Simulation summary

Calculations on trigonal TaMoN (P3m1, #156) with PET-OMAD-S (machine-learned potential) yield a bulk modulus of 276 GPa.

With LDA, we obtain for hexagonal WMoS2Se2 (P-6m2, #187) (-3.6% equibiaxial strain in (0001)) a calculated band gap of 0.86 eV. As measured, WMoS2Se2 (alloy, P63/mmc) has an optical gap of 1.74 eV (nanostructure, UV-Vis absorbance).

Calculations on GeO2 (Cc) with PBE yield a mean distance from the Ge site to its 4 nearest neighbours of 1.765 Å.

Calculations on monoclinic InGa3Al2Sb6 (Cm, #8) (-0.8% uniaxial strain parallel to [010]) with HSE06@PBE yield a calculated smallest direct gap of 0.831 eV.

Calculations on silicon-I with WC yield a calculated smallest direct gap of 2.544 eV. Experiment gives it a smallest direct gap of 3.4 eV (300 K).

With PET-OMat-S (machine-learned potential), we obtain for trigonal HgZn3S4 (P3m1, #156) (+0.75% equibiaxial strain in (0001)) an energy relative to the unstrained cell of 0.872 meV/atom and a mean in-plane stress, positive in tension of 0.849 GPa.

Calculations on rhombohedral Sn3Si (R3m, #160) with optB88-vdW yield a volume of 32.8 Å³ per atom.

Calculations on CsPbI2Br perovskite (P4/mmm, #123) with r²SCAN yield a lattice constant a of 6.364 Å, a lattice constant c of 5.928 Å, a density of 4.660 g/cm³ and a mean distance to the nearest neighbour of 3.328 Å.

With rev-vdW-DF2, we obtain for PdNb2S6 (C2/m) a density of states within about 0.2 eV of the Fermi level of 0.170 states/eV per atom.

Calculations on cubic Cd4Al6O12S (I-43m, #217) with PBE yield a lattice constant a of 8.943 Å, a density of 3.880 g/cm³, a mean distance to the nearest neighbour of 1.887 Å, a shortest distance from O to its first shell of neighbours of 1.772 Å and a longest distance from O to its first shell of neighbours of 1.772 Å. Experimentally, it has a = 8.82 Å (powder).

Calculations on 24R-SiC (R3m) (+3% biaxial strain in the (0001) plane) with MEAM (force field) yield an energy relative to the unstrained cell of 30.50 meV/atom and a mean in-plane stress, positive in tension of 15.00 GPa.

Calculations on rhombohedral KLiBi2O6 (R3m, #160) (fixed KLiNb2O6 cell) with LDA yield a density of states within about 0.2 eV of the Fermi level of 1.019 states/eV per atom.

Calculations on orthorhombic AgPAsI (Pmm2, #25) with PBEsol+SOC yield a density of states within about 0.2 eV of the Fermi level of 0.372 states/eV per atom and a mean Fermi velocity of 7.048 10⁵ m/s.

With PBE, we obtain for monoclinic MgCdZn2Se4 (Pm, #6) a shortest distance from Zn to its first shell of neighbours of 2.479 Å and a longest distance from Zn to its first shell of neighbours of 2.537 Å.

Calculations on orthorhombic Ga3PAsSb (Imm2, #44) (+1.2% uniaxial strain parallel to [001]) with PBE+D3 yield a hole mass (harmonic mean over directions) of 0.085 m_e.

Calculations on monoclinic Ga4PAs3 (Pm, #6) (at 0.5 GPa) with PBE+D3 yield a calculated band gap of 0.93 eV. In the lab, Ga4PAs3 (alloy, F-43m) shows a band gap of 1.72 eV (film, photoluminescence).